With HSE06, we obtain for a (001)-oriented orthorhombic UB$_{2}$C surface (No. 51) (slab thickness = 8.1 Å) (remark: doubtful: it includes the strain energy of another functional's geometry) a surface energy of 3.3 J/m². With r2SCAN, we obtain for the (100) surface of CsK2OsO4 (I-4m2) (6.4 Å film) a mean distance to the nearest neighbour of 2.169 Å, a distance between the film's outermost nuclei of 4.637 Å and a shortest distance between two atoms of 1.803 Å. With HISS, we obtain for a (10$\bar{1}$1)-oriented ilmenite-type zinc tin trioxide surface (No. 148) (slab thickness = 8.7 Å) a calculated smallest direct gap of 3.873 eV. As measured, bulk ZnSnO3 (R-3) has a band gap of 3.7 eV (powder, optical absorption). Calculations on a neutral Co-on-Ni antisite in Co2Pt3Ni (P-3) (36-atom cell, from the pure elements) with r2SCAN (remark: doubtful: it includes the strain energy of another functional's geometry) yield a formation energy of 0.0 eV. Calculations on trigonal Ta$_{6}$W$_{6}$S$_{12}$SbTe$_{11}$ (No. 157) with LDA yield a density of states within about 0.4 eV of the Fermi level of 0.496 states/eV per atom. With HSE06, we obtain for a Sb$_\text{Si}$ center in tetragonal Ag$_{2}$CuSiS$_{4}$ (No. 82) (on 1 of 4 sublattice sites) a substitution energy of 1.2 eV. Calculations on the (010) surface of MgLa2ZrO6 (P21/c) (5.8 Å film) with HISS+SOC yield an electron affinity of 1.5 eV. Calculations on tetragonal MgCo$_{4}$Ge$_{6}$ (No. 121) with LDA (remark: doubtful: it includes the strain energy of another functional's geometry) yield a formation energy of -0.3 eV per atom.